According to HSE06, C10H16Br2N2Ni in P-1, No. 2 has a calculated smallest valence-to-conduction band separation at the same k-point of 3.84 eV.
At the r2SCAN+U+rVV10 level, copper hydroxyfluoride in P2_1/c, No. 14 shows a calculated smallest valence-to-conduction band separation at the same k-point of 2.46 eV.
According to HSE06, Ba4Sr2Y3Sb3O18 in P1 has a calculated smallest valence-to-conduction band separation at the same k-point of 5.69 eV, a calculated band gap in the presence of spin-orbit coupling of 5.70 eV and a calculated smallest same-k valence-to-conduction gap with SOC of 5.70 eV.
At the r2SCAN level, NaAcOCl2 in P4/nmm shows a calculated smallest valence-to-conduction band separation at the same k-point of 5.05 eV and a calculated band gap in the presence of spin-orbit coupling of 4.95 eV.
According to HSE06, wurtzite magnesium oxide has a calculated smallest valence-to-conduction band separation at the same k-point of 5.15 eV and a calculated band gap in the presence of spin-orbit coupling of 5.15 eV. Experiment gives MgO (Fm-3m) a band gap of 7.8 eV (direct) and a band gap of 7.8 eV.
According to r2SCAN, cerium thulium sulfide (CeTmS3) in P2_1/m, No. 11 (remark: 4f levels left out) has a calculated smallest valence-to-conduction band separation at the same k-point of 0.08 eV. Experimentally, CeTmS3 (Pnma) has an optical gap of 1.3 eV (roughly, at an unstated temperature, by diffuse reflectance).
According to HSE06, radium ruthenium fluoride (Ra2RuF8) in C2/m, No. 12 has a calculated smallest valence-to-conduction band separation at the same k-point of 2.82 eV.
At the HSE06 level, SbO(PO4) in P212121 shows a calculated smallest valence-to-conduction band separation at the same k-point of 4.65 eV, a calculated band gap in the presence of spin-orbit coupling of 4.66 eV and a calculated smallest same-k valence-to-conduction gap with SOC of 4.66 eV.
According to r2SCAN, FrZnF3 in Pm-3m has a calculated smallest valence-to-conduction band separation at the same k-point of 4.47 eV, a calculated band gap in the presence of spin-orbit coupling of 3.61 eV and a calculated smallest same-k valence-to-conduction gap with SOC of 3.78 eV.
At the HSE06 level, rubidium sodium indium bromide (RbNa2In3Br6) in C2/m, No. 12 shows a calculated smallest valence-to-conduction band separation at the same k-point of 3.17 eV and a calculated band gap in the presence of spin-orbit coupling of 3.14 eV.
According to HSE06, UTl2OF5 in I4mm, No. 107 has a calculated smallest valence-to-conduction band separation at the same k-point of 3.89 eV.
At the HSE06 level, cesium rubidium gadolinium fluoride (CsRb2GdF6) in C2/m, No. 12 shows a calculated smallest valence-to-conduction band separation at the same k-point of 7.66 eV.
At the r2SCAN level, TiNiIrGa in F-43m shows a calculated smallest valence-to-conduction band separation at the same k-point of 0.43 eV and a calculated band gap in the presence of spin-orbit coupling of 0.08 eV.
At the HSE06 level, magnesium cobalt oxide (MgCoO3) in Pnma, No. 62 shows a calculated smallest valence-to-conduction band separation at the same k-point of 1.57 eV.
At the r2SCAN+rVV10 level, sodium barium neptunium chloride (Na2BaNpCl8) in P2/m, No. 10 shows a calculated smallest valence-to-conduction band separation at the same k-point of 1.44 eV and a calculated band gap in the presence of spin-orbit coupling of 1.44 eV.
According to HSE06, Cs2K3TlCl6 in C2/m has a calculated smallest valence-to-conduction band separation at the same k-point of 5.29 eV, a calculated band gap in the presence of spin-orbit coupling of 4.95 eV and a calculated smallest same-k valence-to-conduction gap with SOC of 4.97 eV.